Computed values

* Hf3PtSe8 (#164), +1.6% (0001) biaxial strain, out-of-plane dimension fixed: HSE06+D3(BJ) computed lowest direct bandgap 1.432 eV, strain energy per atom 6.425 meV per atom, direction-averaged in-plane stress σip (positive for tension) 2.686 GPa
* Pb3SeTe2 (#164): hybrid DFT (HSE06) computed lowest direct bandgap 1.056 eV
* LaCuSeTe (R-3m): DFT (PBEsol) computed lowest direct bandgap 0.508 eV
* ordered InP0.6As0.2Sb0.2 (#8): evGW@r2SCAN computed lowest direct bandgap 0.667 eV
* NiAs-type barium monoxide (#194): sX-LDA computed lowest direct bandgap 3.559 eV [expt.: BaO (NaCl type, Fm-3m): smallest direct gap 3.98 eV (single crystal, 2 K, direct gap at X point)]
* Pb3ZnSe3Te (#160): SCAN+rVV10 computed lowest direct bandgap 0.783 eV
* HfGeO4 (P21212): MGGAC computed lowest direct bandgap 4.243 eV
* MgTlAsCl6 (P312): DFT (r2SCAN) computed lowest direct bandgap 3.547 eV
* ordered MgS0.5Te0.5 (#160), under +3% shear between [1-100] and [0001]: HISS+SOC computed lowest direct bandgap 2.371 eV
* ordered GeS0.5Se1.5 (#8), -3.6% (001) biaxial strain, out-of-plane dimension fixed: QSGW computed lowest direct bandgap 2.977 eV
* Cs2MgTiTe4 (#121): evGW@r2SCAN computed lowest direct bandgap 3.640 eV
* Hf3N4 (hafnium(IV) nitride) (#166): HISS computed lowest direct bandgap 3.106 eV [expt.: Hf3N4 (cubic Th3P4 type, I-43d): band gap 1.8 eV (nearly direct; spectroscopy combined with theory, soft X-ray spectroscopy)]
* Ga2S3 (gallium sesquisulfide) (#44), +0.5% (001) biaxial strain: evGW0@r2SCAN computed lowest direct bandgap 3.347 eV [expt.: unstrained Ga2S3 (Cc): band gap 2.8 eV]
* In5Ga2P7 (#160): r2SCAN+D4 computed lowest direct bandgap 0.999 eV
* Ba2TiOS3 (Immm), on the lattice of Ba2HfOS3: hybrid DFT (HSE06) computed lowest direct bandgap 1.814 eV
* scheelite-type barium molybdate (#88), +0.75% (001) biaxial strain: AM05 computed lowest direct bandgap 4.091 eV [expt.: unstrained BaMoO4 (I41/a): band gap 4.43 eV (Urbach fit of absorption edge)]
* Hf2SnS2Se4 (#156), uniaxially strained by -1% along [11-20]: DD-r2SCANH+SOC computed lowest direct bandgap 2.058 eV
* MgTiIrAl (#216), +1.6% (001) biaxial strain: SCAN computed lowest direct bandgap 1.280 eV
* yavapaiite-type BaHfP2O8: hybrid DFT (HSE06) computed lowest direct bandgap 6.911 eV
* AlBAs2 (P-4m2), -3% biaxial strain in the (100) plane, other dimensions held: HSE12s computed lowest direct bandgap 0.819 eV
* ordered Cd0.8Mg0.2S0.8Se0.2 (#160), +0.8% (11-20) biaxial strain: DFT (r2SCAN) computed lowest direct bandgap 1.283 eV
* BaGeAs2O8 (C2/m), -2% biaxial strain in the (001) plane: GW (G0W0 from r2SCAN) computed lowest direct bandgap 6.161 eV
* Ca4PCl5 (#12), uniaxially strained by +1% along [100]: WC computed lowest direct bandgap 1.921 eV
* double perovskite strontium aluminum tantalate (#225), at p = 2.5 GPa: DD-PBE0 computed lowest direct bandgap 5.773 eV
* Cd4SnGeO8 (C2/m), +1% biaxial strain in the (010) plane: HSE12 computed lowest direct bandgap 2.377 eV, strain energy per atom 1.839 meV per atom, direction-averaged in-plane stress σip (positive for tension) 2.236 GPa
* AgLiHgSiTe4 (#82): PBEsol+D3(BJ) computed lowest direct bandgap 0.624 eV
* Y2Te3 (yttrium sesquitelluride) (#70): hybrid DFT (HSE06) computed lowest direct bandgap 1.274 eV
* ordered In0.5Ga0.5P0.5Sb0.5 (#156), under +4.5% shear between [0001] and [1-100]: hybrid DFT (HSE06) computed lowest direct bandgap 0.533 eV, strain energy per atom 4.664 meV per atom, shearing stress (τ) 1.213 GPa
* AlB4N3P2 (#160), -3% (0001) biaxial strain, out-of-plane dimension fixed: TASK computed lowest direct bandgap 1.535 eV
* Mg2GaPN4 (#31), +0.8% (001) biaxial strain: AK13 computed lowest direct bandgap 3.538 eV
* ordered Ge0.25Si0.75 (#148), uniaxially strained by +0.5% along [0001]: hybrid DFT (HSE06) (remark: doubtful) computed lowest direct bandgap 0.279 eV
* Ba2NF (#166), +0.8% (0001) biaxial strain: hybrid DFT (HSE06) computed lowest direct bandgap 1.855 eV